DFT results

monoclinic Hf₂W in C2/m was studied in DFT (PBEsol), where its mean distance from the Hf site to its 14 nearest neighbours equals 3.157 Å.
Within DFT (r2SCAN), triclinic GePb₂Si₂C₄Sn in P1 is found to have an energy of formation of 0.6 eV/atom.
trigonal Ga₄TeS₃ in P3m1 ((0001)-plane biaxial strain: -2.25%, cell clamped out of plane) was studied in r2SCAN+D3(BJ), where its mean distance to the nearest neighbour equals 2.375 Å, its shortest distance from Ga to its first shell of neighbours equals 2.337 Å and its longest distance from Ga to its first shell of neighbours equals 2.550 Å.
Within PET-OMAD-S (machine-learned potential), Pd4Au in Immm is found to have a shear modulus (Hill average) of 36.38 GPa, a Young's modulus (Hill average) of 102.2 GPa, a Poisson's ratio (Hill average) of 0.404, a longitudinal speed of sound in a polycrystal of 4.052 km/s, a transverse speed of sound in a polycrystal of 1.625 km/s and an elastic Debye temperature of 222.1 K.
VOCl2Br in C2/m was studied in r2SCAN+D3(BJ), where its density equals 3.391 g/cm³, its mean distance to the nearest neighbour equals 2.101 Å, its lattice constant a equals 12.85 Å, its lattice constant b equals 3.555 Å, its lattice constant c equals 11.00 Å and its β of the conventional cell equals 121.9 °.
rhombohedral BaSnO₃ in R-3c was studied in SevenNet-0 (machine-learned potential), where its volume equals 15 Å³/atom. In the lab, BaSnO3 (Pm-3m) shows a volume of 13.87 Å³/atom (diffraction).
Within HISS+SOC, triclinic CsSiS₃ in P-1 (remark: doubtful: the cell's symmetry or starting geometry may have kept it from a lower structure; without LO-TO splitting) is found to have a top optical phonon of 594 cm-1.
Within PBEsol+DMFT, baddeleyite-type TiO₂ ((001)-plane biaxial strain: +3%, cell clamped out of plane) is found to have a largest lasting moment of a d shell in the paramagnet of 0.025 μB and a largest instantaneous moment of a d shell of 1.161 μB.